Lu4B2O9 (space group P21/c) / a calculation of Ce³⁺'s light (PBEsol ΔSCF and a learned potential's force constants) / Ce³⁺ emission bandwidth at room temperature (each of the two bands): 192 meV